DFT results

Task: estimate the HSE06+D3 result for L12 TiRh3.
Answer: a-axis length 3.752 Å
When TiRh3 (Pm-3m) is measured, a = 3.821 Å (AuCu3 type).

Task: estimate the AM05 result for columbite NiNb2O6 (remark: in its own antiferromagnetic order).
Answer: net magnetization 0.00 Bohr magnetons per atom

Task: estimate the PBEsol result for rock-salt BaO in Fm-3m.
Answer: atomic volume 20.7 Å³/atom

Q: What does rev-vdW-DF2 give for Mn3O4 in I4_1/amd, No. 141?
A: The c33 is 146 GPa, the c44 is 42.8 GPa and the c66 is 25.6 GPa.

Task: estimate the vdW-DF3-opt2 result for tetrahedrite Cu12Sb4S13.
Answer: calculated bandgap energy 0.00 eV

Task: estimate the r2SCANh result for Sr2ZnSn2OS6 in P-42_1m, No. 113.
Answer: a-axis length 9.688 Å and cell parameter along the c axis 6.365 Å
Measurements on it find a = 9.664, c = 6.33 Å (tetragonal).

Q: What does OFR2 give for Al in Fm-3m?
A: The atomic volume is 15.9 Å³/atom.
As measured, it has a volume of 16.60 Å³/atom (diffraction).

Task: estimate the revTPSS result for Si (remark: without LO-TO splitting).
Answer: top zone-centre optical mode 513 cm^-1
When it is measured, the highest zone-centre phonon is 15.56 THz, or 519 cm⁻¹ (diamond, Raman spectroscopy).

Q: What does optB86b-vdW give for Pd3Pb in Pm-3m?
A: The atomic volume is 16.9 Å³/atom.
As measured, Pd3Pb (Pm-3m) has a volume of 16.16 Å³/atom (diffraction).

Task: estimate the optB88-vdW result for ferroelectric LiNbO3 in R3c.
Answer: bulk elastic modulus 115 GPa
Experimentally, it has a bulk modulus of 112 GPa.

Task: estimate the HSE06 result for ZnWO4 in P2/c.
Answer: lattice constant b 5.743 Å, cell parameter along the c axis 4.909 Å and ∠(a, c) 90.78 °
Measurements on it find a = 4.699, b = 5.729, c = 4.937 Å (single crystal, 293 K, single-crystal X-ray diffraction, on the paper's own axes).

Q: What does an optimally tuned hybrid with spin-orbit coupling give for ZnO (geometry optimized with r2SCAN)?
A: The calculated direct band gap is 3.22 eV.
When it is measured, the band gap is 3.37 eV (powder, 10 K, photoluminescence).

Q: What does PBE0 give for Cu2ZnSnS4 in I-4?
A: The E_form is -0.60 eV atom⁻¹.
In the lab, it shows a formation enthalpy of -468 kJ/mol, or -0.606 eV per atom (at 298 K, by reaction calorimetry from simple sulphides).

Q: What does vdW-DF-cx give for CsCl-type CsAu in Pm-3m, No. 221?
A: The E_form is -0.29 eV atom⁻¹.

Task: estimate the r2SCAN result for σ-Ta2Al.
Answer: atomic volume 17.0 Å³/atom

Q: What does LAK give for rock-salt BaSe in Fm-3m, No. 225?
A: The isotropic shear modulus is 23.1 GPa, the tensile modulus (isotropic) is 57.9 GPa, the ν (polycrystalline) is 0.254, the c11 is 87.4 GPa, the c12 is 15.1 GPa and the c13 is 15.1 GPa.

Q: What does HSEsol give for ZnAl2O4 spinel in Fd-3m?
A: The E_form is -2.86 eV atom⁻¹.
Experiment gives it a formation enthalpy of -2067 kJ/mol (cubic).

Task: estimate the optB88-vdW result for hexagonal CrH in P6_3/mmc, No. 194.
Answer: E_form 0.02 eV atom⁻¹
As measured, it has a formation enthalpy of -6 kJ/mol (298 to 423 K).

Q: What does PET-OMATPES (a learned potential that was trained on r2SCAN), at its own relaxed structure and not DFT's give for D8m V5Si3?
A: The E_form is -0.62 eV atom⁻¹.
When it is measured, the formation enthalpy is -400 kJ/mol (298 K).

Task: estimate the SCAN result for Hf3Ge2 in P4/mbm, No. 127.
Answer: atomic volume 18.3 Å³/atom

Q: What does RPBE give for Y2C electride?
A: The net magnetization is 0.14 Bohr magnetons per atom.

Task: estimate the r2SCAN result for β-K2SO4-type Ba2SiO4.
Answer: a-axis length 7.521 Å, lattice constant b 5.802 Å and cell parameter along the c axis 10.257 Å
Measurements on it find a = 7.507, b = 5.811, c = 10.22 Å (powder XRD, on the paper's own axes).

Q: What does vdW-DF3-opt2 give for delta-YH2?
A: The E_form is -0.79 eV atom⁻¹.
In the lab, it shows a formation enthalpy of -226 kJ/mol (from hydrogen-saturated metal and H2 gas, van't Hoff plot).

Task: estimate the r2SCAN+rVV10 result for wakefieldite (CeVO4).
Answer: calculated bandgap energy 0.00 eV
As measured, CeVO4 (I41/amd) has a band gap of 1.8 eV (powder, diffuse reflectance).

Task: estimate the LAK result for PbFe12O19 in P63/mmc.
Answer: a-axis length 5.928 Å and cell parameter along the c axis 23.267 Å
As measured, PbFe12O19 (P63/mmc) has a = 5.89, c = 23.07 Å.

Task: estimate the PBEsol result for orthopyroxene MnGeO3.
Answer: atomic volume 12.1 Å³/atom
Experimentally, it has a volume of 12.07 Å³/atom (diffraction).

Task: estimate the revPBE+D3 result for rock-salt AgCl in Fm-3m.
Answer: E_form -0.47 eV atom⁻¹
Experiment gives AgCl (Fm-3m) a formation enthalpy of -127.07 kJ/mol (298.15 K).

Q: What does r2SCAN give for alpha-CoI2 in P-3m1?
A: The a-axis length is 4.047 Å and the cell parameter along the c axis is 6.888 Å.
Measurements on it find a = 3.96 Å.

Q: What does PBE0 give for BaMn2As2 in I4/mmm, No. 139 (remark: in its own antiferromagnetic order)?
A: The net magnetization is 0.00 Bohr magnetons per atom.

Task: estimate the r2SCAN+D4 result for Ni2ZrAl in Fm-3m, No. 225.
Answer: E_form -0.60 eV atom⁻¹

Task: estimate the vdW-DF2 result for Ti2InC MAX phase.
Answer: atomic volume 16.1 Å³/atom

Task: estimate the B3LYP result for Co2TiSi in Fm-3m, No. 225.
Answer: E_form -0.58 eV atom⁻¹
In experiments on Co2TiSi (Fm-3m), the formation enthalpy is -245.6 kJ/mol (powder, 298 K, high-temperature direct synthesis calorimetry).